Calculated properties

| Formula | Space group | Case | Theory | Result | measured |
|---|---|---|---|---|---|
| Cr2Ba4S4I5 | I4/m | - | r2SCAN+rVV10 | density 4.78 g/cm³; energy above competing phases 58 meV/atom; cohesive energy 4.18 eV/atom | - |
| Sc2CBr2 | P-3m1 | - | diffusion Monte Carlo on cohesion (with LDA's fixed nodes) | cohesive energy by diffusion Monte Carlo 5.10 eV per atom | - |
| LaCs2Cl6 | Fm-3m | - | r2SCAN+U | net magnetic moment 0.1 μB/atom | - |
| zircon-type yttrium chromate(V) | - | - | PBE+U | largest atomic moment 0.81 μB; magnetisation 0.14 T; lead of parallel spins over the best other order 4 meV per magnetic atom | - |
| SnNaN | P6_3mc | - | optB86b-vdW | volume 18 Å³/atom | volume = 17.44 Å³/atom (220 K, diffraction) |
| InNi2Li | Fm-3m | - | DFT-r2SCAN | formation energy -0.1 eV/atom | - |
| Pt2CoNiO6 | R3 | - | r2SCAN+U | formation energy -0.9 eV/atom | - |
| potassium hexachloromanganate(IV) | Fm-3m | - | r2SCAN+U | largest atomic moment 3.17 μB; magnetisation 0.00 T; lead of parallel spins over the best other order -4 meV per magnetic atom | - |
| silver hexacyanocobaltate(III)-II | - | - | DFT-r2SCAN | formation energy 0.4 eV/atom | - |
| PtK2As2 | Cmcm | non-spin-polarized | DFT-PBE | formation energy -0.4 eV/atom | - |
| PdTi5Sb2 | P-4m2 | - | DFT-r2SCAN | formation energy -0.5 eV/atom | - |
| Eu2TeCl2 | P-3m1 | - | DFT-PBE | calculated band gap 0.5 eV | - |
| WKSbO6 | C2 | - | DFT-r2SCAN | net magnetic moment 0.0 μB/atom | - |
| Mn2Mg4GeO8 | I4/mmm | - | DFT-r2SCAN | volume 10 Å³/atom | - |
| UO2(OH)2·H2O | Pnc2 | no spin | r2SCAN+rVV10 | calculated band gap 2.9 eV | - |
| Mg2ScLi | Fm-3m | - | DFT-r2SCAN | density 1.89 g/cm³; energy above competing phases 108 meV/atom; cohesive energy 2.20 eV/atom; states at Fermi level 0.72 per eV per atom | - |